PET-MAD-S 1.6 (machine-learned potential) run on AlIn2N4Sc (space group No. 6) finished: bulk modulus = 152 GPa
DFT (PBEsol) run on Be2MgS5Zn2 (space group No. 160), (11-20) surface, 5.5 Å film finished: electron affinity = 3.8 eV
HSE06+D3 run on Hf2Se6Ti (space group No. 162), two-dimensional crystal, 1 layer finished: cleavage energy = 0.3 J/m²
DFT (r2SCAN) run on Ta2NbMo9 (space group Immm) finished: density of states within about 0.4 eV of the Fermi level = 0.486 states/eV per atom, shear modulus (Hill average) = 109.9 GPa, Young's modulus (Hill average) = 288.2 GPa, energy of mixing from NbMo3 and TaMo3 in the Fm-3m structure = -0.071 meV/atom, Poisson's ratio (Hill average) = 0.311, longitudinal speed of sound in a polycrystal = 5.951 km/s
HISS run on Sc4ZrCu5 (space group P4/mmm), (101) surface, 12.6 Å film finished: density of states within about 0.2 eV of the Fermi level = 0.499 states/eV per atom
DFT (r2SCAN) run on AlLi2Rh (space group No. 216) finished: volume = 13 Å³ per atom; vs experimental value: volume = 13.57 Å³/atom (diffraction)
r2SCAN+D3(BJ) run on As2SeSiY4 (space group No. 119) (remark: doubtful: it includes the strain energy of another functional's geometry) finished: formation energy = -1.7 eV per atom
DFT-LDA run on CaY8 (space group No. 139) finished: density of states within about 0.2 eV of the Fermi level = 1.719 states/eV per atom
DFT (PBEsol) run on Co8FeNi3 (space group No. 162), neutral nickel-on-cobalt antisite defect (Ni(Co)) (next to 8 Co, 1 Fe and 3 Ni), 36-atom cell, from the pure elements finished: formation energy = 0.0 eV
hybrid DFT (HSE06) run on La3CdAlS7 (space group P63) finished: computed widest gap near the Fermi level = 3.327 eV, computed gap between filled and empty levels = 3.327 eV
HISS run on BrCl4Na5 (space group No. 12), (110) surface, 15.1 Å film finished: ionization energy = 7.8 eV
hybrid DFT (HSE06) run on Au10BaCa (space group No. 47), neutral gold self-interstitial (Au(i)), 24-atom cell finished: density of states within about 0.4 eV of the Fermi level = 0.288 states/eV per atom